## NiScAlS$_{4}$ (space group Cm, monoclinic)
r²SCAN+rVV10 results
density: 3.50 g/cm³
energy above competing phases: 76 meV/atom
cohesive energy: 4.91 eV/atom

## TaSiO$_{4}$ (space group I4$_{1}$/amd, tetragonal)
the learned potential PET-MAD, at its own relaxed structure and not DFT's results
volume in a learned potential, at its own relaxed structure: 10.45 Å³ per atom
formation energy in a learned potential, at its own relaxed structures: -2.775 eV per atom
energy above rivals in a learned potential, at its own relaxed structures: 195 meV per atom

## FeB3 (space group C2/m)
DFT (r2SCAN) results
shear modulus: 130 GPa
Young's modulus: 324 GPa

## CuSc$_{3}$O$_{5}$ (space group Pmn2$_{1}$, orthorhombic)
DFT (r2SCAN) results
theoretical least direct gap: 2.65 eV

## Y$_{2}$MoO$_{5}$ (space group P4$_{2}$/m, tetragonal)
DFT (r2SCAN) results
magnetic moment: 0.00 μB per atom

## CsAuBr3 (space group #12)
r²SCAN+rVV10 results
shear modulus: 5 GPa
Young's modulus: 12 GPa

## Na$_{2}$La$_{2}$TiV$_{3}$O$_{12}$ (space group R32, rhombohedral)
DFT (r2SCAN) results
magnetic moment: 0.15 μB per atom

## LaF (space group P21/c)
DFT (r2SCAN) results
remark: the magnetic order is undecided
largest atomic moment: 0.09 μB
magnetisation: 0.00 T
size of the spin polarisation at Fermi level: 9 %

## NaLaMgWO$_{6}$ (space group F$\bar{4}$3m, cubic)
DFT (r2SCAN) results
volume: 12.0 Å³ per atom
experiment: NaLaMgWO6 (C2/m): volume = 12.05 Å³/atom (diffraction)

## MgB$_{4}$O$_{7}$(011) (space group Iba2, orthorhombic)
r²SCAN+rVV10 results
surface energy: 0.93 J/m²

## Ni2NbSi (space group P21)
DFT (r2SCAN) results
formation energy: -0.58 eV per atom

## BaNi$_{2}$Cu$_{2}$Au$_{2}$ZnSn$_{2}$ (space group Imm2, orthorhombic)
DFT (r2SCAN) results
volume: 19.0 Å³ per atom

## BaBi (space group P63/mmc)
DFT (r2SCAN) results
volume: 45.6 Å³ per atom

## Sc2RuAl (space group Fm-3m)
DFT (r2SCAN) results
shear modulus: 45.6 GPa
Young's modulus: 121 GPa

## KNbSe$_{2}$ (space group R3m, rhombohedral)
r²SCAN+rVV10 results
formation energy: -1.20 eV per atom

## Zn3ScN3 (space group R3m)
DFT (r2SCAN) results
formation energy: -0.65 eV per atom